Simulation summary

Q: What does DFT (r2SCAN) give for NbVC2 (R-3m)?
A: The mean atomic volume is 10.1 Å^3/atom.

Task: estimate the DFT (r2SCAN) result for Sc6Pa2C7 (Fm-3m, cubic).
Answer: mean atomic volume 15.1 Å^3/atom

Q: What does optB86b-vdW give for GeSe (Cc)?
A: The mean atomic volume is 23.9 Å^3/atom.
Experiment gives GeSe (Pnma) a volume of 22.91 Å³/atom (diffraction).

Q: What does r2SCAN+rVV10 give for the (041) surface of Ba2Sn2Bi (Cmmm)?
A: The surface energy γ is 0.52 J/m^2.

Q: What does r2SCAN+U give for Mn3CaSi2O8 (Pmn2_1, orthorhombic)?
A: The site magnetic moment (max.) is 4.26 μB, the μ_0M_s is 0.00 T and the energy gain of the FM state over the most stable alternative spin configuration is -15 meV per magnetic atom.

Q: What does DFT (r2SCAN) give for the (101) surface plane of AlZn3CuPt9Ni2 (Pmmm, orthorhombic)?
A: The surface energy γ is 1.61 J/m^2.

Q: What does r2SCAN+rVV10 give for the (001) surface plane of ScMgCsSe2S (P2_1/m, monoclinic)?
A: The electron affinity E_ea calculated with a semilocal XC functional is 0.47 eV and the semilocal ionisation potential IP = E_vac − E_V is 2.80 eV.

Task: estimate the r2SCAN+rVV10 result for the (101) surface of TaSe3 (P21/m).
Answer: surface energy γ 0.33 J/m^2